Experimentally, SiO2 (amorphous, fused silica) has a band gap of 9.0 eV (298 K).
Q: What does DSH give for SiO2 (silica) (C2/m)?
A: The theoretical widest gap in the density of states around EF is 11.21 eV and the theoretical E_LUMO − E_HOMO is 11.21 eV.

Q: What does rMS-RPBEl give for a neutral missing Ge atom (V_Ge) (site 4 of 7) in ordered Sn0.125Ge0.875Se0.125Te0.875 (P1) (32-atom cell)?
A: The theoretical widest gap in the density of states around EF is 0.250 eV and the theoretical E_LUMO − E_HOMO is 0.000 eV.

Task: estimate the DFT-HSE06 result for substitutional Sr on the Ba site (Sr_Ba) in BaUO4 (barium uranate) (Pbcm) (1 in 4).
Answer: theoretical widest gap in the density of states around EF 4.103 eV and theoretical E_LUMO − E_HOMO 4.103 eV

Q: What does DFT-PBEsol give for substitutional Te on the Bi site (Te_Bi) in RbKAuBi (Ama2) (1 in 8)?
A: The theoretical widest gap in the density of states around EF is 0.631 eV and the theoretical E_LUMO − E_HOMO is 0.000 eV.

Q: What does DFT-r2SCAN give for ordered In0.75Al0.25P0.5As0.5 (C2)?
A: The theoretical widest gap in the density of states around EF is 1.151 eV and the theoretical E_LUMO − E_HOMO is 1.151 eV.

Q: What does DFT-HSE06 give for substitutional Ga on the Zn site (Ga_Zn) (next to 1 S and 3 Se) in ordered Mg0.5Zn0.5S0.5Se0.5 (Pm) (25% Ga)?
A: The theoretical widest gap in the density of states around EF is 2.122 eV and the theoretical E_LUMO − E_HOMO is 0.000 eV.

Q: What does DFT-PBEsol give for Bi substituting for S (site 2 of 3) in Mg2Cd3S3Te2 (Cm) (1 in 9)?
A: The theoretical widest gap in the density of states around EF is 0.387 eV and the theoretical E_LUMO − E_HOMO is 0.000 eV.

Experiment gives Cu2ZnSnSe4 (tetragonal (kesterite or stannite), I-4) a band gap of 0.95 eV (300 K, spectroscopic ellipsometry).
Q: What does HSE12 give for stannite CZTSe?
A: The theoretical widest gap in the density of states around EF is 1.067 eV and the theoretical E_LUMO − E_HOMO is 1.067 eV.

Q: What does DD-r2SCANH give for substitutional Li on the Sc site (Li_Sc) in wolframite-type scandium tantalate (1 in 4)?
A: The theoretical widest gap in the density of states around EF is 3.057 eV, the theoretical E_LUMO − E_HOMO is 2.616 eV and the maximum spin magnetic moment on a single atom is 0.733 Bohr magnetons.

Task: estimate the DFT-HSE06 result for ordered In0.5Ga0.25Al0.25As (Pm).
Answer: theoretical widest gap in the density of states around EF 0.854 eV and theoretical E_LUMO − E_HOMO 0.854 eV

In the lab, Cu3AsS4 (Pmn21) shows a band gap of 1.24 eV.
Q: What does HSEsol+SOC give for orthorhombic Cu3AsS4 (remark: doubtful)?
A: The theoretical widest gap in the density of states around EF is 1.277 eV.

In experiments on undoped Cu3V2O8 (P-1), the band gap is 2.18 eV (powder, diffuse reflectance).
Task: estimate the DFT-HSE06 result for Bi substituting for Cu (4-fold site) in alpha-Cu3V2O8 (P-1) (1 in 6) (remark: doubtful).
Answer: theoretical widest gap in the density of states around EF 1.994 eV

Task: estimate the B3PW91 result for ordered Ga3.5Al0.5N3P (Cm).
Answer: theoretical widest gap in the density of states around EF 1.211 eV and theoretical E_LUMO − E_HOMO 1.211 eV

Task: estimate the rev-vdW-DF2 result for Ni substituting for Cr in Rb2CrH5 (P4/mmm) (1 in 4) (remark: not the ground state).
Answer: theoretical widest gap in the density of states around EF 0.938 eV and theoretical E_LUMO − E_HOMO 0.938 eV

Q: What does r2SCAN+rVV10 give for substitutional Pb on the Li site (Pb_Li) (6-fold site) in ordered Cs0.4Li0.6At (C2/m) (1 in 9)?
A: The theoretical widest gap in the density of states around EF is 2.312 eV and the theoretical E_LUMO − E_HOMO is 1.099 eV.

When ZrSSe (P-3m1) is measured, the band gap is 1.46 eV (single crystal, n-type, approximate).
Task: estimate the rVV10 result for substitutional Te on the S site (Te_S) (site 2 of 2) in ZrSSe (Pmn2_1) (6.25% Te).
Answer: theoretical widest gap in the density of states around EF 0.551 eV and theoretical E_LUMO − E_HOMO 0.551 eV

Q: What does r2SCAN-L give for substitutional Ir on the vanadium site (Ir_V) in MgVO3 (Cmcm) (1 in 6)?
A: The theoretical widest gap in the density of states around EF is 0.543 eV and the theoretical E_LUMO − E_HOMO is 0.543 eV.

Task: estimate the HSE06+D3(BJ) result for ordered BiSbS0.5Te2.5 (P-1).
Answer: theoretical widest gap in the density of states around EF 0.365 eV and theoretical E_LUMO − E_HOMO 0.365 eV

Q: What does CAM-B3LYP give for Ga7P4As2Sb (R3m)?
A: The theoretical widest gap in the density of states around EF is 3.070 eV and the theoretical E_LUMO − E_HOMO is 3.070 eV.

Q: What does TASK give for In substituting for Si in Bi2Si2O7 (C2/m) (1 in 6)?
A: The theoretical widest gap in the density of states around EF is 3.619 eV and the theoretical E_LUMO − E_HOMO is 0.000 eV.

Task: estimate the r2SCAN+D4 result for substitutional Sb on the Te site (Sb_Te) in ordered Mg0.25Cd0.25Zn0.5Te (I-42m) (1 in 16).
Answer: theoretical widest gap in the density of states around EF 1.551 eV and theoretical E_LUMO − E_HOMO 0.000 eV

Task: estimate the DD-r2SCANH result for a neutral missing Br atom (V_Br) (next to 1 Sc) in KNa2ScBr6 (R3) (40-atom cell).
Answer: theoretical widest gap in the density of states around EF 4.059 eV, theoretical E_LUMO − E_HOMO 1.891 eV, M_tot per cell 1 Bohr magnetons and maximum spin magnetic moment on a single atom 0.815 Bohr magnetons

Measurements on undoped SrBiO2Cl (Cmcm) find a band gap of 3.5 eV (powder).
Q: What does DFT-HSE06 give for a neutral missing O atom (V_O) (3-fold site) in SrBiO2Cl (P2_1/m) (30-atom cell)?
A: The theoretical widest gap in the density of states around EF is 2.468 eV and the theoretical E_LUMO − E_HOMO is 2.468 eV.

Task: estimate the OFR2 result for ordered Mg0.25Zn0.75Se0.25Te0.75 (R3m).
Answer: theoretical widest gap in the density of states around EF 1.556 eV and theoretical E_LUMO − E_HOMO 1.556 eV

Q: What does r2SCANh give for monoclinic CaGe2O5?
A: The theoretical widest gap in the density of states around EF is 4.375 eV and the theoretical E_LUMO − E_HOMO is 4.375 eV.

Task: estimate the N12 result for a neutral Se-on-S antisite in Li4SSe (P4/mmm) (48-atom cell).
Answer: theoretical widest gap in the density of states around EF 2.951 eV and theoretical E_LUMO − E_HOMO 2.951 eV

Task: estimate the DD-r2SCANH result for substitutional Mg on the Zn site (Mg_Zn) (site 6 of 6) in CuZn3InS5 (P1) (1 in 12).
Answer: theoretical widest gap in the density of states around EF 2.566 eV and theoretical E_LUMO − E_HOMO 2.566 eV

When undoped Bi2Se3 (tetradymite, R-3m) is measured, the band gap is 0.27 eV (298 K).
Task: estimate the DD-r2SCANH result for substitutional Na on the Bi site (Na_Bi) in rhombohedral bismuth selenide (1 in 14).
Answer: theoretical widest gap in the density of states around EF 0.929 eV

In experiments on AgAlO2 (R-3m), the band gap is 3.2 eV (3-layer polytype, powder, diffuse reflectance).
Q: What does B1WC give for delafossite silver aluminate (R-3m)?
A: The theoretical widest gap in the density of states around EF is 2.739 eV and the theoretical E_LUMO − E_HOMO is 2.739 eV.

Task: estimate the DFT-HSE06 result for a neutral Mn vacancy in Mn2SnF6 (P-31m) (27-atom cell).
Answer: theoretical widest gap in the density of states around EF 3.381 eV, theoretical E_LUMO − E_HOMO 3.381 eV, M_tot per cell 25 Bohr magnetons and maximum spin magnetic moment on a single atom 4.401 Bohr magnetons

Task: estimate the DFT-r2SCAN result for a neutral missing F atom (V_F) in CsHgAlF6 (P312) (27-atom cell) (remark: doubtful).
Answer: theoretical widest gap in the density of states around EF 2.064 eV

Q: What does DFT-r2SCAN give for substitutional Hg on the Sb site (Hg_Sb) (next to 6 Te) in GeSb4STe6 (P-3m1) (1 in 16)?
A: The theoretical widest gap in the density of states around EF is 0.419 eV and the theoretical E_LUMO − E_HOMO is 0.000 eV.